| compound | symmetry | system | functional | remark | result | measured |
|---|---|---|---|---|---|---|
| In₆S₇ | P2₁/m | - | r²SCAN+D3 | - | lattice parameter a 9.103 Å; unit-cell parameter b 3.884 Å; cell length c 17.193 Å; β 101.80 degrees | a = 9.09, b = 3.887 Å (crystal structure determination, on the paper's own axes) |
| Al2SiO4(OH)2 | Pnma | - | AM05 | - | lattice parameter a 8.989 Å; unit-cell parameter b 8.569 Å; cell length c 4.678 Å | - |
| GdSi | Pnma | - | DFT-r2SCAN | - | spin moment of gadolinium 7.21 μB | - |
| Magnéli phase V₅O₉ | - | - | r²SCAN+D4 | - | formation energy -2.72 eV/atom | formation enthalpy = -3380.4 kJ/mol (298 K) |
| LaTe₃ | Cmcm | - | r²SCAN+D3 | - | lattice parameter a 4.426 Å; unit-cell parameter b 26.620 Å; cell length c 4.380 Å | a = 4.392, b = 26.245, c = 4.417 Å (powder XRD, on the paper's own axes) |
| orthorhombic SiP | Cmc2₁ | using the r2SCAN-rVV10 relaxed structure | r²SCAN+rVV10 with independent particles and HSE06's gap, where absorption reaches 1 per μm | by direct transitions alone, 0.72 eV above the indirect gap | calculated optical band gap 2.59 eV | band gap = 1.71 eV |
| NaInO₂ | R3̄m | - | DFT-HSE06 | - | calculated minimum direct band gap 3.68 eV | band gap = 3.9 eV (powder) |
| CeSi | Pnma | - | r²SCAN+D3 | - | spin moment of cerium 1.06 μB | - |
| pyrite CoS₂ | - | - | PBE0 | - | G_iso 77.5 GPa; isotropic modulus of elasticity E 178 GPa; effective isotropic Poisson ratio 0.150; elastic stiffness constant C11 275 GPa; elastic stiffness constant C12 34.9 GPa; elastic stiffness constant C13 37.7 GPa | - |
| ceria (CeO2) | Fm-3m | - | DFT-r2SCAN | - | bulk modulus B 192 GPa | bulk modulus = 220 GPa (powder, high-pressure synchrotron X-ray diffraction) |
| CsCl-type TmCd | - | - | r²SCAN+D4 | - | elastic stiffness constant C33 90.5 GPa; elastic stiffness constant C44 52.9 GPa; elastic stiffness constant C66 52.9 GPa | - |
| spinel ZnSc₂S₄ | - | - | rev-vdW-DF2 | - | mean atomic volume 20.5 Å3/atom | - |
| C14 HfAl₂ | P6₃/mmc | - | BEEF-vdW, with its ensemble's spread | - | formation energy -0.46 eV/atom | - |
| cotunnite (PbCl₂) | Pnma | using the r2SCAN-rVV10 relaxed structure | evGW0 | - | calculated minimum direct band gap 5.94 eV | band gap = 4.86 eV (orthorhombic, 5 K, from n=1 and n=2 excitons, assumed hydrogenic, exciton series) |
| Magnéli phase W₁₀O₂₉ | - | - | LAK | - | total magnetic moment per atom 0.00 μ_B/atom | - |
| zero-dimensional perovskite Cs₄PbBr₆ | - | - | DFT-r2SCAN | - | formation energy -1.81 eV/atom | - |
| TmFeO3 | Pnma | - | revPBE+D3 | in its own antiferromagnetic order; 4f moments left out | total magnetic moment per atom 0.00 μ_B/atom | - |
| rutile MnF₂ | P4₂/mnm | - | DFT-PBEsol | - | calculated band gap Eg 2.04 eV | band gap = 9.0 eV (rutile) |
| Ba2ZnWO6 | Fm-3m | on the r2SCAN structure | G0W0 and the Bethe-Salpeter equation, for the lowest exciton, which may be dark or indirect | - | calculated optical band gap 3.90 eV | - |
| Ni₂B | I4/mcm | - | DFT-PBE | - | formation energy -0.29 eV/atom | formation enthalpy = -63.8 kJ/mol, or -0.22 eV/atom (tetragonal, 298 K) |
| monoclinic GeP | - | using the r2SCAN-rVV10 relaxed structure | QSGW with the vertex | - | calculated band gap Eg 1.25 eV | band gap = 0.9 eV |
| Ca2CuO3 | Immm | - | revPBE+D3, Reuss's bound, as under hydrostatic pressure | - | bulk modulus B 111 GPa | - |
| pyrope garnet Mg₃Al₂Si₃O₁₂ | - | geometry: r2SCAN | LC-ωPBE | - | calculated band gap Eg 12.82 eV | band gap = 8.7 eV (pyrope, 300 K, normal-incidence specular reflectance) |
| Tl3VS4 | I-43m | - | HSE06+D3 | - | mean atomic volume 25.5 Å3/atom | volume = 26.41 Å³/atom (diffraction) |
| C15 LuFe₂ | - | - | vdW-DF2 | - | lattice parameter a 7.291 Å | a = 7.222 Å (C15 Cu2Mg type) |
| LiCrGe₂O₆ | P2₁/c | - | revPBE | - | formation energy -1.66 eV/atom | - |
| PtAs₂ | Pa3̄ | - | MS2 | - | elastic stiffness constant C33 339 GPa; elastic stiffness constant C44 81.4 GPa; elastic stiffness constant C66 81.4 GPa | - |
| La3CuO2S3 | Pnma | - | r²SCANh | - | calculated minimum direct band gap 1.83 eV | - |
| Ni3Sn-type LaAl₃ | - | - | BEEF-vdW | - | mean atomic volume 22.4 Å3/atom | - |
| rock-salt BaS | Fm-3m | - | r²SCAN0 | - | calculated band gap Eg 4.02 eV | band gap = 3.81 eV (NaCl type, single crystal, 2 K, indirect, X conduction band to Gamma valence band) |
| Heusler Co₂TiSi | - | - | r²SCAN0 | - | lattice parameter a 5.728 Å | a = 5.744 Å (powder XRD) |
| PbCl2-type ThS₂ | - | - | BLYP | - | calculated band gap Eg 1.51 eV | - |